DFT results

Pb2CaMoO6 (Fm-3m) was studied in PET-OMAD-S (machine-learned potential), where its V/N equals 14.0 Å^3/atom.
Within DFT (PBE), monoclinic ordered YTa0.5Nb0.5O4 (P2) (external pressure of 8 GPa) is found to have a V/N of 11.9 Å^3/atom.
orthorhombic Ti2N2O (Cmc2_1) was studied in DFT (PBEsol), where its V/N equals 16.3 Å^3/atom.
trigonal Hg3SeTe2 (P3m1) (-3.6% [0001] uniaxial strain) was studied in PET-OMAD-S (machine-learned potential), where its V/N equals 32.3 Å^3/atom.
MgZn5O6 (P3m1) (+2% biaxial strain in the (0001) plane) was studied in PET-OMAD-S (machine-learned potential), where its V/N equals 12.0 Å^3/atom.
Within PBE+D3(BJ), 1T-tantalum disulfide (-1% [1-100] uniaxial strain) is found to have a V/N of 18.4 Å^3/atom. When unstrained TaS2 (Fmm2) is measured, the volume is 35.06 Å³/atom (diffraction).
tetragonal W2PtGe5 (P4/mmm) was studied in DFT (PBEsol), where its V/N equals 15.7 Å^3/atom.
Within DFT (PBEsol), Sc2AgTiN4 (P-6m2) (-0.5% biaxial strain in the (0001) plane) is found to have a V/N of 12.7 Å^3/atom.
Within PET-OMat-S (machine-learned potential), orthorhombic FePdB2 (Amm2) (biaxially strained by -1.2% in the (001) plane) is found to have a V/N of 9.2 Å^3/atom.
Within PET-OMAD-S (machine-learned potential), WMoO6 (Imma) (at 4.5 GPa) is found to have a V/N of 13.5 Å^3/atom.
Within MACE-MPA-0 (machine-learned potential), rhombohedral aluminum carbide (R-3m) (+3% [0001] uniaxial strain) is found to have a V/N of 11.9 Å^3/atom. In the lab, unstrained Al4C3 (R-3m) shows a volume of 11.42 Å³/atom (diffraction).
antifluorite copper(I) telluride (external pressure of 3 GPa) was studied in PET-OMat-S (machine-learned potential), where its V/N equals 18.7 Å^3/atom.
Within DFT (PBEsol), L12-ordered Fe3Pt is found to have a V/N of 12.3 Å^3/atom. Experimentally, it has a volume of 12.97 Å³/atom (diffraction).
tetragonal Ca2PbSnF8 (P4mm) was studied in PBE+D3(BJ), where its V/N equals 15.4 Å^3/atom.
trigonal Ge2Ga2Te5 (P-3m1) (biaxially strained by +1% in the (0001) plane) was studied in DFT-LDA, where its V/N equals 26.0 Å^3/atom.
antiperovskite La3AlC (biaxially strained by -1.5% in the (001) plane) was studied in DFT (PBE), where its V/N equals 27.6 Å^3/atom.
monoclinic ordered KTa0.5Nb0.5O3 (Pm) (biaxially strained by -2.25% in the (001) plane) was studied in PET-MAD-S 1.6 (machine-learned potential), where its V/N equals 12.8 Å^3/atom.
Within DFT (PBEsol), trigonal Ni2CoInSb (P3m1) is found to have a V/N of 15.1 Å^3/atom.
Within SevenNet-0 (machine-learned potential), Pb2TiSnO6 (P4/mmm) is found to have a V/N of 13.3 Å^3/atom.
Within r2SCAN meta-GGA, orthorhombic PbSrHfSnO6 (Pmmm) is found to have a V/N of 13.7 Å^3/atom.
orthorhombic NbTi3Si8 (Pmm2) was studied in DFT (PBEsol), where its V/N equals 14.1 Å^3/atom.
rocksalt germanium monosulfide (Fm-3m) was studied in DFT (PBE), where its V/N equals 20.0 Å^3/atom. In the lab, GeS (Pnma) shows a volume of 20.48 Å³/atom (diffraction).
Within DFT (PBE), tetragonal In3AsSb2 (I4/mmm) (biaxially strained by -1.5% in the (001) plane) is found to have a V/N of 26.7 Å^3/atom.
chalcopyrite copper gallium diselenide was studied in DFT (PBEsol), where its V/N equals 21.5 Å^3/atom. Experimentally, it has a volume of 21.76 Å³/atom (293 K, diffraction).